First-principles data

Calculations on Y2CuZnBi2O2 [P-4m2, No. 115] with HSE06 yield a heat of formation of -1.7 eV/atom. With WC, we obtain for Ba2Ni3 [P-3m1, No. 164] (remark: doubtful: it includes the strain energy of another functional's geometry) a heat of formation of 0.0 eV/atom. With r²SCAN, we obtain for LaAgMgAl4 [P4/mmm, No. 123] a minimum optical phonon frequency ω_min at the Γ point (imaginary modes negative) of 86.13 1/cm. Calculations on MgMoCu2 [P4/mmm, No. 123] with WC yield a computed band gap E_g of 0.0 eV. Calculations on CsCdInBr2Cl4 [C2, No. 5] with r²SCAN yield a static k value of 6. Calculations on zinc-blende cadmium sulfide [F-43m, No. 216] (+2% [110] uniaxial strain) with HSE06 yield a computed E_g^dir of 1.832 eV. In the lab, unstrained CdS (sphalerite, F-43m) shows a band gap of 2.4 eV. Calculations on BaAg2SeTe [P3m1, No. 156] with PET-OMAD-S (machine-learned potential) yield a V/N of 28 Å³/atom. With r²SCAN, we obtain for Ca2AlSi [Amm2] (on the lattice of Ca2GaSi) a computed band gap E_g of 0.0 eV. With PET-OMAD-S+D3(BJ) (machine-learned potential), we obtain for aluminum thiophosphate [I-4, No. 82] a Hill shear modulus of 16.70 GPa, a Hill-averaged Young's modulus of 42.02 GPa, a stiffness matrix element C11 of 51.60 GPa, a stiffness matrix element C12 of 3.46 GPa, a stiffness matrix element C13 of 31.17 GPa and a stiffness matrix element C33 of 47.62 GPa. With rev-vdW-DF2, we obtain for beryllium selenide [P-3m1, No. 164] an energy difference ΔE with respect to the zincblende phase of 106.2 meV/atom. Calculations on Ag2In3Sn [Fmm2] with PBEsol yield a V/N of 22 Å³/atom. With PET-OMat-S (machine-learned potential), we obtain for mercury telluride [F-43m, No. 216] (external pressure of 6 GPa) a V/N of 32 Å³/atom. In the lab, HgTe (F-43m) at ambient pressure shows a volume of 33.50 Å³/atom (diffraction). With r²SCAN, we obtain for pyrite-type GeN2 a computed E_g^dir of 3.435 eV. With r²SCAN, we obtain for AgAlC4P2N2 [Cmm2, No. 35] (remark: without LO-TO splitting) a highest Γ-point phonon frequency of 2280 1/cm. Calculations on lutetium tantalate [Cmcm, No. 63] (lattice fixed to that of LuVO4) with HSE06+BSE yield a n_BSE(589 nm) of 2.013. With HSE06, we obtain for CuIr3 [Cmmm, No. 65] (under uniaxial strain of +2.4% in the [100] direction, other dimensions fixed) a computed band gap E_g of 0.0 eV.